At the PBEsol level, Cd3 Se1 Te4 Zn2 [R3m, no. 160] shows a volume per atom of 30 Å3/atom.

At the r2SCAN level, At1 H2 Na3 [I4/mmm, no. 139] (+2% biaxial strain in the (001) plane) shows a volume per atom of 22 Å3/atom.

At the LDA level, As4 Cd1 Ga2 Sn1 [I-42m, no. 121] shows a volume per atom of 25 Å3/atom.

According to SCAN, ZrHfRu2 [Fm-3m] has a volume per atom of 17 Å3/atom.

According to r²SCAN+D3(BJ), AlBPSb [P3m1] (-1% biaxial strain in the (0001) plane) has a volume per atom of 19 Å3/atom.

According to MACE-MPA-0 (machine-learned potential), Ge1 Ti1 Y1 [P4/nmm, no. 129] has a volume per atom of 21 Å3/atom. In the lab, it shows a volume of 20.85 Å³/atom (diffraction).

According to PBEsol, Be1 Cd4 Mg1 Se2 Te4 [C2, no. 5] (+1% uniaxial strain along [010]) has a volume per atom of 30 Å3/atom.

At the PBEsol level, ordered Mg0.5Cd0.5Se [Pc, no. 7] shows a volume per atom of 26 Å3/atom.

At the LDA level, I6 Mn1 Na2 Sn1 [R3, no. 146] shows a volume per atom of 34 Å3/atom.

At the mBEEF level, Fe1 Ni1 Si2 [P4/mmm, no. 123] shows a volume per atom of 11 Å3/atom.

According to PET-OMat-S (machine-learned potential), Au1 Ca1 Cd3 [I4mm, no. 107] has a volume per atom of 25 Å3/atom.

According to mBEEF, Bi2 O6 Sn1 Sr1 [R3, no. 146] (at 4 GPa) has a volume per atom of 15 Å3/atom.

According to mBEEF, As1 Zr2 [P4/nmm, no. 129] has a volume per atom of 20 Å3/atom.

According to LDA, Pt3 Rh1 [Pmmm, no. 47] has a volume per atom of 14 Å3/atom.

According to MS2, Ba1 Ca2 O1 Sb2 Sr1 [I4mm, no. 107] has a volume per atom of 29 Å3/atom.

At the rMS-RPBEl level, In1 Mg1 Ni1 [I4mm, no. 107] shows a volume per atom of 17 Å3/atom.

According to HSE06, Al6 Mo1 Ti4 W1 [C2/m, no. 12] has a volume per atom of 16 Å3/atom.

According to rev-vdW-DF2, Pd2 Ta1 V1 [P4mm, no. 99] has a volume per atom of 15 Å3/atom.

At the PBEsol level, double perovskite Ba2ScSbO6 shows a volume per atom of 14 Å3/atom.

At the HISS level, Ag1 Te2 Y1 [P212121, no. 19] shows a volume per atom of 30 Å3/atom.

According to PET-OMAD-S (machine-learned potential), Mo1 Zr3 [Imma, no. 74] (remark: doubtful) has a volume per atom of 20 Å3/atom.

At the PBEsol level, Cr1 Ir1 Ru5 Ti1 [Amm2, no. 38] (at 8 GPa) shows a volume per atom of 13 Å3/atom.

According to PBEsol, Lu3Y2GaN6 [P-6m2] has a volume per atom of 15 Å3/atom.

At the MACE-MPA-0 (machine-learned potential) level, Ga3Al2P4Bi [R3m] shows a volume per atom of 23 Å3/atom.

According to Stillinger-Weber (force field), ordered Cd0.25Zn0.75S [Amm2, no. 38] has a volume per atom of 21 Å3/atom.

At the r2SCAN level, tetragonal scheelite bismuth vanadate shows a volume per atom of 13 Å3/atom. Experiment gives BiVO4 (Pbcn) a volume of 13.44 Å³/atom (diffraction).

At the HSE06 level, Cd2 Hg2 Mg1 S5 [Imm2, no. 44] shows a volume per atom of 25 Å3/atom.

At the r2SCAN level, As2 Mg1 Pb2 [C2/m, no. 12] shows a volume per atom of 27 Å3/atom.

At the PET-OMat-S+D3(BJ) (machine-learned potential) level, tetradymite Te2Bi2S shows a volume per atom of 31 Å3/atom. Experiment gives it a volume of 32.29 Å³/atom (diffraction).

At the PET-MAD-S 1.6 (machine-learned potential) level, Mg2C3 (magnesium sesquicarbide) [C2/m, no. 12] shows a volume per atom of 11 Å3/atom.

According to PBEsol, Ru2 Ti1 V1 [P4/mmm, no. 123] has a volume per atom of 14 Å3/atom.

At the Stillinger-Weber (force field) level, Cd2 Hg1 S1 Se2 [P3m1, no. 156] shows a volume per atom of 27 Å3/atom.